## Ta2Bi4O11 (space group #2), gap: G0W0, wavelength: 532, pitch: 239, height: 266
Meep, on r²SCAN with the gap of G₀W₀@r²SCAN results
efficiency of one zone of a flat lens at a wavelength of 532 nm: 50.1 %

## Na4CuO3 (space group Cc)
r²SCAN+U with the gap of HSE06, with independent particles results
193 nm k value of the film: 0.60
n_film(193 nm): 1.81

## Y3MgO (space group Pm-3m)
r²SCAN results
density ρ: 4.51 g/cm3
formation energy with respect to competing phases: 28 meV/atom
cohesive energy: 4.69 eV/atom
total density of states (TDOS) at EF: 0.45 per eV per atom

## MgBi2O4 (space group #12)
r²SCAN results
density ρ: 7.99 g/cm3
formation energy with respect to competing phases: 49 meV/atom
cohesive energy: 4.24 eV/atom

## Pt4Y (space group #74)
Meep, on r²SCAN results
wire-grid polarizer extinction ratio at 193 nm: 19.4 dB
wire-grid polarizer transmittance at 193 nm: 29 %

## Sr2Ir3Ga9 (space group C2/c)
r²SCAN, for the best-conducting or the mean polarisation results
remark: above a zero of ε1 at 1.89 eV that is too damped to count
lowest plasmon energy (best-conducting or mean polarization): 14.93 eV

## antimony arsenide (space group #160)
r²SCAN+D4 results
net spin moment: 0.00 μB per atom

## Zn(OH)Cl (space group P63mc), (10-11) surface
r²SCAN+rVV10 results
surface formation energy: 0.41 J m-2

## barium manganese tantalate (space group #164)
r²SCAN results
net spin moment: 0.00 μB per atom

## silver ditungstate (space group #2)
r²SCAN results
density ρ: 7.68 g/cm3
formation energy with respect to competing phases: -7 meV/atom
cohesive energy: 5.52 eV/atom

## Ni2B (space group I4/mcm)
r²SCAN results
average volume per atom: 8.5 A^3/atom
measured: volume 8.82 Å³/atom (diffraction)

## Er4Ni3Ga (space group Pmm2)
r²SCAN results
phonon-limited resistivity at 300 K along the most conductive direction (r2SCAN, with any spin-orbit correction): 36.13 μΩ-cm

## In2BaAs2 (space group #10)
Boltzmann equation in r²SCAN results
r2SCAN BTE coherent share of κ_lat at 300 K: 5.36 %
ratio of maximum to minimum directional lattice thermal conductivity at 300 K from the Boltzmann transport equation with the r2SCAN functional: 1.71
minimum over directions of the lattice thermal conductivity κl at 300 K from r2SCAN Boltzmann transport: 1.92 W m-1 K-1
mean ratio of phonon line width to phonon frequency at 300 K (DFT-BTE, r2SCAN): 1.23 %
lattice thermal conductivity (κxx + κyy + κzz)/3 at 300 K (r2SCAN, BTE): 2.57 W m-1 K-1

## Sc5Si4 (space group P41212)
r²SCAN results
bulk elastic modulus: 96 GPa

## TiZr4N5 (space group #87)
r²SCAN results
smallest principal plasma frequency ħω_p: 7.31 eV
intermediate-to-maximum principal plasma frequency ratio: 0.91
integrated solar absorptance A_sol of an optically flat surface: 17 %
daylight transmittance at a film thickness of 10 nm: 65 %
−Re(ε)/Im(ε) at a wavelength of 633 nm: 4.55
reflectivity R(λ = 633 nm): 89 %

## SnMg3Cs2P4 (space group #72)
r²SCAN results
density ρ: 3.40 g/cm3
formation energy with respect to competing phases: -25 meV/atom
cohesive energy: 3.04 eV/atom